DFT results

* AlIr2HfSr (I-4m2), (100) surface, 17.0 Å slab: optB88-vdW (remark: doubtful) density of states within about 0.2 eV of the Fermi level 0.498 states/eV per atom
* Cu2Pt (P-3m1), (11-20) surface, 8.0 Å slab: DFT-r2SCAN density of states within about 0.2 eV of the Fermi level 0.561 states/eV per atom
* TiPd4Ni3Ge4 (P-42m), (001) surface, 6.4 Å film: DFT-PBEsol density of states within about 0.2 eV of the Fermi level 0.685 states/eV per atom, largest spin moment on one atom 0.000 μB
* FeCo3 (P-3m1), (10-10) surface, 10.6 Å film: DFT-PBEsol (remark: doubtful) density of states within about 0.2 eV of the Fermi level 1.150 states/eV per atom, spin polarisation near the Fermi level -31.84 %, largest spin moment on one atom 2.646 μB
* MnPt2Al, (110) film, about 12 Å thick, with In for the outermost Al: DFT-HSE06 density of states within about 0.2 eV of the Fermi level 0.276 states/eV per atom, spin polarisation near the Fermi level -5.55 %, largest spin moment on one atom 4.500 μB
* InZr4SiC2 (P-6m2), (11-20) surface, 6.6 Å slab: DFT-PBEsol density of states within about 0.2 eV of the Fermi level 0.657 states/eV per atom
* FeRu2V5 (I4/mmm), (100) surface, 8.3 Å slab: DFT-r2SCAN density of states within about 0.2 eV of the Fermi level 0.967 states/eV per atom
* PtBaGe3 (I4mm), (100) surface, 6.8 Å slab: BEEF-vdW (remark: doubtful) density of states within about 0.2 eV of the Fermi level 0.488 states/eV per atom
* Ag4In (R-3m): DFT (LDA) (remark: doubtful) density of states within about 0.2 eV of the Fermi level 0.317 states/eV per atom
* AlPtCaSr (R3m), (11-20) surface, 8.6 Å slab: DFT-HSE06 (remark: doubtful) density of states within about 0.2 eV of the Fermi level 0.661 states/eV per atom
* Mn2YbGe2 (I4/mmm): DFT-HSE06 density of states within about 0.2 eV of the Fermi level 0.322 states/eV per atom, spin polarisation near the Fermi level 25.02 %, largest spin moment on one atom 3.679 μB [experiment: ordered moment = 3.03 μB (powder, for Mn, 10 K, neutron diffraction)]
* V2NiSe4 (C2/m), (010) surface, 5.0 Å slab: SG4 density of states within about 0.2 eV of the Fermi level 0.616 states/eV per atom
* VMnRuZn (F-43m), (110) surface, 6.2 Å film: DFT-r2SCAN (remark: doubtful) density of states within about 0.2 eV of the Fermi level 0.683 states/eV per atom, spin polarisation near the Fermi level -24.41 %, largest spin moment on one atom 3.955 μB
* Sr3AuIn3Ge2 (P-62m), (10-10) surface, 6.5 Å film: vdW-DF3-opt2 density of states within about 0.2 eV of the Fermi level 1.026 states/eV per atom
* Zr2Ta2WC5 (C2/m): DFT-PBEsol density of states within about 0.2 eV of the Fermi level 0.336 states/eV per atom, shear modulus (Hill average) 207.1 GPa, Young's modulus (Hill average) 506.9 GPa, Poisson's ratio (Hill average) 0.224, longitudinal speed of sound in a polycrystal 7.117 km/s, transverse speed of sound in a polycrystal 4.245 km/s
* AlZn2PdPt2Ti3 (Amm2), (010) surface, 12.8 Å slab: DFT-HSE06 density of states within about 0.2 eV of the Fermi level 0.565 states/eV per atom
* chromium diphosphide (C2/m), (100) surface, 7.1 Å slab: HSE03 density of states within about 0.2 eV of the Fermi level 0.253 states/eV per atom
* Ga6CuPd5 (Cmmm), (010) surface, 6.5 Å slab: DFT-HSE06 (remark: doubtful) density of states within about 0.2 eV of the Fermi level 0.331 states/eV per atom
* Co2FeScSb2 (Pmn21), (100) surface, 8.3 Å slab: BEEF-vdW density of states within about 0.2 eV of the Fermi level 0.563 states/eV per atom, spin polarisation near the Fermi level 10.84 %, largest spin moment on one atom 2.626 μB
* Cu5Sb (C2/m): r²SCAN+SOC density of states within about 0.2 eV of the Fermi level 0.245 states/eV per atom
* CuBaSe2 (P4/nmm), (100) surface, 9.1 Å slab: DFT-PBEsol (remark: doubtful) density of states within about 0.2 eV of the Fermi level 0.413 states/eV per atom
* Sc2NiAl4Si2 (I4/mmm), (001) surface, 9.3 Å film: DFT-HSE06 density of states within about 0.2 eV of the Fermi level 0.504 states/eV per atom
* Zn2AuY3 (P-3m1), (10-10) surface, 13.0 Å slab: r²SCAN+SOC density of states within about 0.2 eV of the Fermi level 0.822 states/eV per atom
* Zn4Ag (I4/mmm): DFT-r2SCAN density of states within about 0.2 eV of the Fermi level 0.244 states/eV per atom
* Pd2LaMgGe2 (P-3m1): DFT-r2SCAN density of states within about 0.2 eV of the Fermi level 0.500 states/eV per atom
* NbLaSi3 (P63/mmc): DFT-HSE06 density of states within about 0.2 eV of the Fermi level 0.357 states/eV per atom
* AlIr2W (P4/mmm), (110) surface, 8.0 Å slab: DFT-PBEsol density of states within about 0.2 eV of the Fermi level 0.653 states/eV per atom
* Mo4Ti (R-3m), (0001) surface, 13.6 Å slab: MGGAC density of states within about 0.2 eV of the Fermi level 0.626 states/eV per atom
* Co5Ta4 (I4/mmm): DFT-PBEsol density of states within about 0.2 eV of the Fermi level 0.980 states/eV per atom, elastic constant C11 270.9 GPa, elastic constant C12 280.2 GPa, elastic constant C13 209.6 GPa, elastic constant C33 307.7 GPa, elastic constant C44 134.7 GPa
* L12 Pt3V, (311) surface, 3.5 Å slab: DFT-r2SCAN density of states within about 0.2 eV of the Fermi level 0.953 states/eV per atom, spin polarisation near the Fermi level 45.56 %, largest spin moment on one atom 2.070 μB
* Nb2YB6, (10-10) surface slab, approximately 14 Å in thickness, {11-20}-oriented with respect to the parent hexagonal axes: HISS density of states within about 0.2 eV of the Fermi level 0.154 states/eV per atom
* AgPd (P-6m2): DFT-HSE06 density of states within about 0.2 eV of the Fermi level 0.360 states/eV per atom, mean Fermi velocity 7.747 10⁵ m/s